{"compound": "CsGaTe2", "space_group": "P42/m", "method": "r2SCAN meta-GGA", "cell volume per atom [Å³/atom]": 55.5, "experiment": "CsGaTe2 (C2/c): volume 38.40 Å³/atom (diffraction)"}
{"compound": "TaNb2Mo5", "space_group": "I4/mmm", "method": "r²SCAN+SOC", "cell volume per atom [Å³/atom]": 16.4}
{"compound": "Ca2ZnO2ClBr", "space_group": "I4mm", "system": "lattice parameters set to Sr2ZnO2ClBr values", "method": "GAM", "calculated minimum vertical band gap [eV]": 3.481}
{"compound": "Sr2TaNO3", "space_group": "Cmcm", "system": "(010)-plane biaxial strain: -2.4%", "method": "r2SCAN meta-GGA", "average in-plane stress (tensile positive) [GPa]": -7.097}
{"compound": "Cd2SnSiAs4", "space_group": "I-4", "method": "HSE06 hybrid DFT", "cell volume per atom [Å³/atom]": 26.1}
{"compound": "MgCu2Ga", "space_group": "P4/mmm", "method": "SCAN", "remark": "doubtful: it relaxed to a cell whose proportions differ from the given one's by over 8%", "formation energy from the elements [eV per atom]": -0.15}
{"compound": "Ba2ZrNbO6", "space_group": "Fm-3m", "system": "under 4 GPa", "method": "DFT (PBEsol)", "λe-ph": 0.175, "electron MFP at 300 K [nm]": 16.57}
{"compound": "Au2SiS3", "space_group": "Cmc21", "method": "MACE-MPA-0+D3(BJ) (machine-learned potential)", "remark": "doubtful: it relaxed to a cell whose proportions differ from the given one's by over 8%", "cell volume per atom [Å³/atom]": 21.2}
{"compound": "BaCu2O2", "space_group": "I41/amd", "method": "r²SCAN+D4", "cell volume per atom [Å³/atom]": 16.3, "experiment": "volume 16.48 Å³/atom (diffraction)"}
{"compound": "RbKNaTiOF5", "space_group": "Imm2", "method": "r2SCAN meta-GGA", "cell volume per atom [Å³/atom]": 14.8}
{"compound": "CaInVF6", "space_group": "P312", "method": "HSEsol", "lowest zone-center optical phonon frequency (negative if imaginary) [cm⁻¹]": 51.58}
{"compound": "Ta2MoSi6", "space_group": "C222", "method": "DFT (PBEsol)", "remark": "without LO-TO splitting", "highest optical phonon frequency at Γ [cm⁻¹]": 424}
{"compound": "HfTaAl2", "space_group": "Cmmm", "method": "MS1", "density of electronic states g(E) within roughly 0.2 eV on either side of the Fermi level [states/eV per atom]": 0.554, "mean Fermi speed [10⁵ m/s]": 5.057}
{"compound": "triclinic CaGe2O5", "system": "(100) biaxial strain, ε∥ = +2%, ε⊥ = 0", "method": "HSE06 hybrid DFT", "remark": "without LO-TO splitting", "highest optical phonon frequency at Γ [cm⁻¹]": 846}
{"compound": "Ni2Ge3O8", "space_group": "C2/m", "method": "DFT (PBEsol)", "formation energy from the elements [eV per atom]": -1.34}
{"compound": "WCo8", "space_group": "I4/mmm", "method": "PBEsol+DMFT", "maximum long-time d-shell magnetic moment in the paramagnetic phase [Bohr magnetons]": 0.461, "largest instantaneous d-shell moment m_inst [Bohr magnetons]": 1.532, "quasi-particle mass in units of the bare band mass": 1.785}